Computed values

We ran LDA on Mo3 Ti1 (010) in P2_1/m, #11 (4.4 Å thick) and found that its work function φ is 4.40 eV.

We ran PBEsol on the neutral point defect H_i in Sc2 Te1 in I4/mmm, #139 (scandium-rich, 30 atoms/cell) and found that its defect formation enthalpy ΔH_f is -0.92 eV.

When the (101) surface of CoIn2 in I4/mcm (10.5 Å film) is calculated with HSE06, the theoretical band gap E_g is 0.00 eV.

When the point defect In_Pt in Pt1 Se3 Te1 Ti1 in P3m1, #156 (substituted fraction x = 1/4) is calculated with optB88-vdW, the DOS near E_F (about ±0.4 eV) is 0.545 states/eV per atom.

In experiments on Br3 Cd1 Tl1 (Pnma), a = 9.379, b = 4.13, c = 15.419 Å (diffraction, on the paper's own axes). When Br3 Cd1 Tl1 in Pnma, #62 is calculated with PBEsol, the a-axis length is 9.333 Å, the cell parameter along the b axis is 4.098 Å, the c-axis lattice parameter is 15.22 Å, the mass per unit volume is 6.351 g/cc, the average nearest-neighbour interatomic distance is 2.839 Å and the closest atom–atom distance is 2.669 Å.

When La2 O4 S1 Sc2 Se1 in Amm2, #38 is calculated with HSE06, the E_form is -3.20 eV atom⁻¹.

When the point defect Cl_Te in La3 Ru1 Te1 in C2/m, #12 (substituted fraction x = 1/6) is calculated with vdW-DF2 (remark: doubtful: the cells may differ in a second way, such as a distortion that only some of them made, so their differences needn't come from the stated change), the DOS near E_F (about ±0.4 eV) is 0.782 states/eV per atom.

We ran r2SCAN on Mo1 Ta5 (100) in C2/m, #12 (4.9 Å thick) and found that its DOS near E_F (about ±0.2 eV) is 0.609 states/eV per atom.

When Cd1 Hg4 Se2 Te3 (11-20) in R3m, #160 (6.8 Å thick) is calculated with HSE12s, the theoretical E_g^dir is 1.504 eV.

When the point defect Al_In (6-fold site) in brownmillerite Sr2In2O5 in Ima2, #46 (substituted fraction x = 1/8) is calculated with r2SCAN, the a-axis length is 16.02 Å, the cell parameter along the b axis is 5.921 Å, the c-axis lattice parameter is 5.725 Å, the average distance from the dopant site to its 6 nearest neighbors is 1.981 Å and the relative variation of the volume per atom is -3.328 %.

We ran TASK on a 2D sheet of As1 Cl1 Se1 and found that its E_vac − E_CBM is 4.13 eV.

When In2 Mg1 Rh3 (010) in Cmmm, #65 (20.1 Å thick) is calculated with r2SCAN, the work function φ is 4.40 eV.